formula & space group & case & functional & average volume per atom [Å³/atom] & measured \\
\hline
PdTe$_{2}$ & P$\bar{3}$m1 & -3% strain applied along the [11$\bar{2}$0] axis & PBEsol & 24 & unstrained PdTe2 (P-3m1): volume 23.90 Å³/atom (113 K, diffraction) \\